First-principles data

Crystal & Space group & Case & Theory & Result & experimental value \\
\hline
NaBa$_{2}$N & P-3m1, #164 & - & r²SCAN+rVV10 & volume 35.9 Å³ per atom & - \\
BaCuSbF & P4/nmm, #129 & - & r²SCAN+rVV10 & volume 22.4 Å³ per atom & - \\
MgAl$_{2}$As$_{2}$Se$_{2}$S$_{2}$ & P-3m1, #164 & temperature: 300 & r²SCAN+rVV10 & lattice thermal conductivity along c at 300 K by the Boltzmann equation in r2SCAN 0.82 W/(m K) & - \\
BaCd$_{2}$Sb$_{2}$ & P-3m1, #164 & - & r²SCAN+rVV10, averaged at 300 K & mean hole mass 0.29 mₑ & - \\
Ca4Tl3Ge4 & C2/m & - & DFT (r2SCAN) & formation energy -0.47 eV per atom & - \\
LiMgHg & I4mm, #107 & - & DFT (r2SCAN) & density 6.81 g/cm³; energy above competing phases 35 meV/atom; cohesive energy 1.53 eV/atom; states at Fermi level 0.28 per eV per atom & - \\
Lu(SeO$_{3}$)F & P2$_{1}$/c, #14 & - & hybrid DFT (HSE06) & theoretical band gap 5.84 eV & - \\
PbO & C2/c, #15 & - & r²SCAN+rVV10 & volume 18.9 Å³ per atom & PbO (P4/nmm): volume 19.64 Å³/atom (2 K, diffraction) \\
Rb$_{2}$CuRhCl$_{6}$ & P-3m1, #164 & - & DFT (r2SCAN) & electronic permittivity 4.34 & - \\
PdTe & R3m & - & DFT (r2SCAN) & volume 22.7 Å³ per atom & PdTe (P63/mmc): volume 21.17 Å³/atom (diffraction) \\
Be$_{2}$Br$_{3}$F & P-31m, #162 & - & DFT (r2SCAN) & net magnetic moment 0.00 μB per atom & - \\
PdTa2Se5 & Cmcm & - & r²SCAN+rVV10 & highest plasma frequency 1.24 eV; ratio of the highest to the middle plasma frequency 2.5 & - \\
AlF$_{3}$ & P6/mmm, #191 & - & r²SCAN+rVV10 & density 2.79 g/cm³; energy above competing phases 22 meV/atom; cohesive energy 5.49 eV/atom & AlF3 (R-3c): density 3.07 g/cm³ (288 to 298 K), cohesive energy 510 kcal/mol, or 5.53 eV per atom (298 K) \\
Ba$_{6}$WO$_{6}$(O$_{2}$)$_{3}$ & R-3, #148 & - & DFT (r2SCAN) & formation energy -2.40 eV per atom & - \\
TaVH3 & P4/nmm & - & DFT (r2SCAN) & formation energy -0.16 eV per atom & - \\
In$_{2}$MoS$_{2}$ & P-6m2, #187 & - & r²SCAN+rVV10 & highest plasma frequency of any direction 6.19 eV; difference between the highest and the lowest plasma frequency 5.70 eV & - \\
Pb(OH)2 & Fdd2 & - & r²SCAN+rVV10 & net magnetic moment 0.00 μB per atom & - \\
WPt$_{2}$ & Immm, #71 & - & DFT-PBEsol & density 21.23 g/cm³; states at Fermi level 0.56 per eV per atom & - \\
IrPS & Pmn2$_{1}$, #31 & - & DFT (r2SCAN) & volume 15.6 Å³ per atom & - \\
Li2Si2O5 & Ccc2 & - & DFT (r2SCAN) & electronic permittivity 2.42 & - \\
Bi$_{3}$Te$_{4}$I & R3m, #160 & - & HSE06+D3 & formation energy -0.30 eV per atom & - \\
LaPtH$_{4}$ & Immm, #71 & - & r²SCAN+rVV10 & spin polarisation of the current, negative for the minority spin 0.0 %; root-mean-square Fermi velocity 3.99 10⁵ m/s; lowest plasma frequency of any direction 2.44 eV; resistivity times mean free path 19.6 10⁻¹⁶ Ω m²; resistivity times mean free path, along the best axis 13.6 10⁻¹⁶ Ω m²; resistivity times mean free path, along the worst axis 30.4 10⁻¹⁶ Ω m² & - \\
Li$_{2}$CaMg$_{2}$Cd$_{5}$ & P4/mmm, #123 & - & r²SCAN, for the best-conducting or the mean polarisation & energy of the lowest plasmon for the best-conducting or the mean polarisation 8.81 eV & - \\
B2 KCl & - & gap: G0W0 & the Bethe-Salpeter equation (on r²SCAN's bands, from G0W0's gap) & theoretical photon energy of the first bright exciton (counted from G0W0's gap) 7.64 eV & - \\
LiH2SeI & Pmma & - & r²SCAN+rVV10 & density 3.44 g/cm³; energy above competing phases 22 meV/atom; cohesive energy 2.62 eV/atom & - \\
BiAsO$_{4}$ & I4$_{1}$/amd, #141 & - & hybrid DFT (HSE06) & theoretical least direct gap 4.92 eV; theoretical band gap with spin-orbit coupling 4.02 eV & - \\
CuSe$_{2}$Cl & P2$_{1}$/c, #14 & - & r²SCAN+D4 & theoretical band gap 0.75 eV & optical gap 1.6 eV (single crystal, 298 K, spectral reflectance) \\
RbB$_{2}$F$_{7}$ & P-42$_{1}$m, #113 & - & hybrid DFT (HSE06) & theoretical least direct gap 10.93 eV & - \\
ScNbRu$_{2}$ & Fm-3m, #225 & - & anisotropic Eliashberg theory in PBEsol & superconducting temperature by anisotropic Eliashberg theory 0.0 K & - \\
ScZr$_{2}$In & P4/mmm, #123 & - & DFT (r2SCAN) & largest atomic moment 0.39 μB; magnetisation 0.00 T; size of the spin polarisation at Fermi level 0.0 %; lead of parallel spins over the best other order -9.4 meV per magnetic atom & - \\
RbKTe$_{2}$ & Pmc2$_{1}$, #26 & - & r²SCAN+rVV10 & formation energy -1.02 eV per atom & - \\
ScTeCl & Pmmn & - & r²SCAN+D4 & density 3.98 g/cm³; energy above competing phases 41 meV/atom & - \\